Simulation summary

ordered Si0.5Ge0.25Sn0.25 (space group Imm2), tin-site bismuth, site fraction 1/8
functional: MS-B86bl
density of states within about 0.4 eV of the Fermi level: 0.169 states/eV per atom

W2IrCo (space group P4/mmm)
functional: HSE06
density of states within about 0.4 eV of the Fermi level: 0.371 states/eV per atom

Sc3Pt2Al (space group Immm), (100) surface, 3.5 Å film
functional: r2SCAN
density of states within about 0.2 eV of the Fermi level: 0.852 states/eV per atom

K2Ag2ZrTe4 (space group C222)
functional: PBEsol
volume: 32.2 Å³ per atom

titanium ditelluride (TiTe2) (space group R-3m), sheet, 2-layer-thick film
functional: rVV10
cleavage energy: 0.43 J/m²

TiWPt2Si4 (space group P4/mmm), titanium-site tantalum, site fraction 1/4
functional: HSE06
substitution energy: 0.66 eV

ordered Mg0.5Zn0.5Se0.75Te0.25 (space group Cm)
functional: r²SCAN+D3(BJ)
electron effective mass: 0.18 electron masses

ScFe4Ga (space group F-43m), scandium-site niobium, site fraction 1/4
functional: PBEsol
substitution energy: 0.10 eV

ordered Si0.5Sn0.5 (space group Imm2), neutral vacancy on the silicon sublattice (site 4 of 5), 30-atom supercell, Sn-rich conditions
functional: revTPSS
remark: doubtful: it includes the strain energy of another functional's geometry
formation energy: 1.38 eV

Nb12Pd3In (space group Pmmm)
functional: optB88-vdW
density of states within about 0.4 eV of the Fermi level: 1.100 states/eV per atom

AuCoO2 (space group R-3m), (11-20) surface plane, t_film = 7.2 Å
functional: PBEsol
remark: doubtful
surface energy: 1.47 J/m²

Y8CSe3S4 (space group R-3m), neutral vacancy on the selenium sublattice, pure-element reservoirs, 32-atom supercell
functional: PBEsol
formation energy: 3.80 eV

VCr2 (space group I4/mmm), (001) surface plane, t_film = 12.9 Å
functional: PBEsol
work function: 3.79 eV

MoCr (space group Cmmm)
functional: PBEsol
lattice constant a: 3.006 Å
lattice constant b: 4.270 Å
lattice constant c: 4.172 Å
density: 9.174 g/cm³
mean distance to the nearest neighbour: 2.571 Å
shortest distance between two atoms: 2.571 Å

ordered Hf0.625Zr0.375C (space group P3m1)
functional: TASK
density of states within about 0.4 eV of the Fermi level: 0.180 states/eV per atom

YAuSi (space group P63mc), (11-20) surface, 8.5 Å film
functional: r2SCAN
work function: 3.94 eV

UNi4In (space group F-43m)
functional: OFR2
density of states within about 0.4 eV of the Fermi level: 1.387 states/eV per atom

pentacopper silicide (Cu5Si) (space group P-62m), neutral vacancy on the silicon sublattice, periodic cell with 36 atoms
functional: r2SCAN
density of states within about 0.4 eV of the Fermi level: 0.291 states/eV per atom

D019 Mn3Ga (space group P63/mmc), Hf substituting for Mn, 1 in 18
functional: LDA
remark: not the ground state
density of states within about 0.4 eV of the Fermi level: 1.397 states/eV per atom
spin polarisation near the Fermi level: 29.93 %
net spin moment of the cell: 32.82 μB
largest spin moment on one atom: 2.301 μB

D03 Fe3Ge, iron-site gold (next to 8 Fe), site fraction 1/24
functional: PBEsol
substitution energy: 1.63 eV

V2Ti2MoC5 (space group R3m)
functional: PBEsol
density of states within about 0.4 eV of the Fermi level: 0.445 states/eV per atom

Mg2PtPd3 (space group Cmmm), (100) surface, 6.0 Å film
functional: HSE06
remark: doubtful: it includes the strain energy of another functional's geometry
surface energy: 1.49 J/m²

Rh4Sn3As (space group Pm), rhodium-site platinum (next to 1 As, 2 Rh and 5 Sn), site fraction 1/16
functional: MS1
density of states within about 0.4 eV of the Fermi level: 0.387 states/eV per atom

Rh2Pt3 (space group I4/mmm), neutral Pt vacancy (next to 4 Pt and 8 Rh), 45-atom cell
functional: r²SCAN+SOC
density of states within about 0.4 eV of the Fermi level: 1.419 states/eV per atom

Zr5Te6 (space group P-3m1), tellurium-site bromine (site 3 of 3), site fraction 1/18
functional: r2SCAN
substitution energy: 0.22 eV

Au2ZnAl2 (space group Pmmn), (010) surface, 8.7 Å film
functional: r²SCAN+D3(BJ)
density of states within about 0.2 eV of the Fermi level: 0.350 states/eV per atom

Ba2Pt6AlP (space group R-3m), (11-20) surface plane, t_film = 13.1 Å
functional: PBEsol
work function: 4.42 eV

KLiSe (space group P4/nmm)
functional: PBEsol
lattice constant a: 4.457 Å
lattice constant c: 7.189 Å
density: 2.907 g/cm³
mean distance to the nearest neighbour: 2.851 Å
mean distance from Li to its 4 nearest neighbours: 2.625 Å
measured: a = 4.517, c = 7.241 Å (Guinier X-ray powder diffraction)

ordered Ba0.5Sr0.5BF5 (space group Imm2)
functional: PET-MAD-S 1.6 (machine-learned potential)
remark: doubtful: the cell and its end members may not have kept one structure
energy of mixing from BaBF5 and SrBF5 in the Amm2 structure: 1.763 meV/atom

Sr3Al2Si2 (space group Immm), (010) surface plane, t_film = 4.8 Å
functional: PBEsol
density of states within about 0.2 eV of the Fermi level: 1.002 states/eV per atom

SrAg5In (space group I-4m2), (100) surface plane, t_film = 3.6 Å
functional: HSEsol
work function: 4.32 eV

CrPdAs (space group Pnma), (010) surface plane, t_film = 7.5 Å
functional: HSE06
magnetic moment: 1.15 μB per atom